Calculated properties

When Cs2PdC2 (space group P-3m1) (at 0.5 GPa) is calculated with PET-OMat-S (machine-learned potential), the volume is 29.8 Å³ per atom. Measurements on Cs2PdC2 (P-3m1) at ambient pressure find a volume of 29.02 Å³/atom (diffraction). We ran LDA on MnS (space group Fm-3m) (remark: not the ground state) and found that its volume is 14.6 Å³ per atom. Measurements on MnS (Fm-3m) find a volume of 17.82 Å³/atom (diffraction). We ran PET-MAD-S 1.6 (machine-learned potential) on cubic GaN (+2% (001) biaxial strain) and found that its volume is 11.6 Å³ per atom. Measurements on unstrained GaN (P63mc) find a volume of 11.52 Å³/atom (diffraction). When FeCoPtNi (space group Pmmm) (-1% (001) biaxial strain) is calculated with PBE, the volume is 12.4 Å³ per atom. When TiSiO4 (space group I-4) is calculated with r2SCAN, the volume is 20.7 Å³ per atom. When rock-salt PbSe (space group Fm-3m) is calculated with PET-OMat-S (machine-learned potential), the volume is 30.0 Å³ per atom. In the lab, it shows a volume of 28.71 Å³/atom (diffraction). We ran rSCAN on LiLaAg2 (space group P4/mmm) (uniaxial strain ∥ [110]: -0.8%) and found that its volume is 23.3 Å³ per atom. When TaMoC2 (space group P4/mmm) is calculated with r2SCAN, the volume is 10.8 Å³ per atom. We ran LDA on corundum-type In2O3 and found that its volume is 12.4 Å³ per atom. Measurements on In2O3 (R-3c) find a volume of 12.61 Å³/atom (diffraction). When ordered TaAs0.5P0.5 (space group Imm2) (-3% (001) biaxial strain) is calculated with vdW-DF-C09, the volume is 16.0 Å³ per atom. When HfMoN2 (space group P-3m1) is calculated with TPSS, the volume is 10.9 Å³ per atom. When Ag2Cu3NiSn2 (space group R3m) (at 3 GPa) is calculated with vdW-DF-cx, the volume is 15.2 Å³ per atom.